DFT results

With rVV10, we obtain for trigonal HgGeS in P3m1 (-1.2% (0001) biaxial strain) (remark: without LO-TO splitting) a highest zone-center phonon of 350 cm-1.
With HSE06 hybrid DFT, we obtain for NiAs-type ScTe (remark: without LO-TO splitting) a highest zone-center phonon of 215 cm-1.
Calculations on alpha-TeO2 (ε_[100] = +2.4%, uniaxial) with GGA-PBEsol (remark: without LO-TO splitting) yield a highest zone-center phonon of 722 cm-1. In experiments on unstrained TeO2 (P43212), the highest zone-centre phonon is 786 cm⁻¹ (single crystal, 85 K, Raman scattering).
Calculations on monoclinic Ba2SrMgZn2Se6 in C2/m with PET-OMat-S (machine-learned potential) (remark: without LO-TO splitting) yield a highest zone-center phonon of 224 cm-1.
Calculations on orthorhombic YSI in Pmmn with PET-OMAD-S+D3(BJ) (machine-learned potential) (remark: doubtful: it relaxed to a cell whose proportions differ from the given one's by over 8%; without LO-TO splitting) yield a highest zone-center phonon of 312 cm-1.
Calculations on rhombohedral Zn6HgSe3Te4 in R3m with MACE-MPA-0 (machine-learned potential) (remark: without LO-TO splitting) yield a highest zone-center phonon of 203 cm-1.
With r2SCAN meta-GGA, we obtain for monoclinic Cs2Al2As2S in C2/m (constrained to the Cs2Al2P2S lattice) (remark: without LO-TO splitting) a highest zone-center phonon of 433 cm-1.
With GGA-PBEsol, we obtain for tetragonal LaTi2InC in P4/mmm (constrained to the LaTi2AlC lattice) (remark: without LO-TO splitting) a highest zone-center phonon of 547 cm-1.
Calculations on Rb2KTlI4 in P2/m (+2.4% uniaxial strain along [100], other dimensions held) with r2SCAN meta-GGA (remark: without LO-TO splitting) yield a highest zone-center phonon of 106 cm-1.
With r2SCAN meta-GGA, we obtain for n = 2 Ruddlesden–Popper Sr3Ti2O7 (-0.8% (001) biaxial strain) (remark: without LO-TO splitting) a highest zone-center phonon of 680 cm-1.
With DFT-LDA, we obtain for IrSb2 in Fm-3m (remark: without LO-TO splitting) a highest zone-center phonon of 164 cm-1.
With r2SCAN+D3(BJ), we obtain for monoclinic In2Ga2S3Se in Cm (+3% (100) biaxial strain, out-of-plane dimension fixed) (remark: without LO-TO splitting) a highest zone-center phonon of 321 cm-1.
Calculations on tetragonal In2Al3P5 in I-4m2 (under 1 GPa) with GGA-PBEsol (remark: without LO-TO splitting) yield a highest zone-center phonon of 452 cm-1.
With r2SCAN meta-GGA, we obtain for Cu2Ga3 in P-3m1 (+1.5% uniaxial strain along [0001]) (remark: without LO-TO splitting) a highest zone-center phonon of 215 cm-1.
Calculations on tetragonal In2Al2SbAs3 in P-4m2 (ε_[001] = -0.75%, uniaxial) with GGA-PBEsol (remark: without LO-TO splitting) yield a highest zone-center phonon of 343 cm-1.
With GGA-PBEsol, we obtain for orthorhombic GaAlPN in Pmm2 (remark: without LO-TO splitting) a highest zone-center phonon of 573 cm-1.
Calculations on rhombohedral Ti6WO12 in R-3 with r2SCAN meta-GGA (remark: without LO-TO splitting) yield a highest zone-center phonon of 599 cm-1.
With HSE06 hybrid DFT, we obtain for C15 NbCr2 (ε_[001] = +0.8%, uniaxial) (remark: without LO-TO splitting) a highest zone-center phonon of 416 cm-1.
Calculations on tetragonal SnSiO4 in I-4 (+3% (001) biaxial strain) with r2SCAN meta-GGA (remark: without LO-TO splitting) yield a highest zone-center phonon of 978 cm-1.
Calculations on YCuSn in P4/nmm with PET-OMat-S (machine-learned potential) (remark: without LO-TO splitting) yield a highest zone-center phonon of 185 cm-1.
Calculations on B2 RuZr with r2SCAN meta-GGA (remark: without LO-TO splitting) yield a highest zone-center phonon of 187 cm-1.
With r2SCAN meta-GGA, we obtain for cubic TaIrSi in F-43m (ε_[111] = -1.5%, uniaxial) (remark: without LO-TO splitting) a highest zone-center phonon of 302 cm-1.
Calculations on Cd3ZnO4 in Pm (+3.6% shear strain between [001] and [010]) with r2SCAN meta-GGA (remark: without LO-TO splitting) yield a highest zone-center phonon of 510 cm-1.
Calculations on Sr2CrNbO6 in C2/m (+2% uniaxial strain along [010]) with r2SCAN meta-GGA (remark: not the ground state; without LO-TO splitting) yield a highest zone-center phonon of 820 cm-1.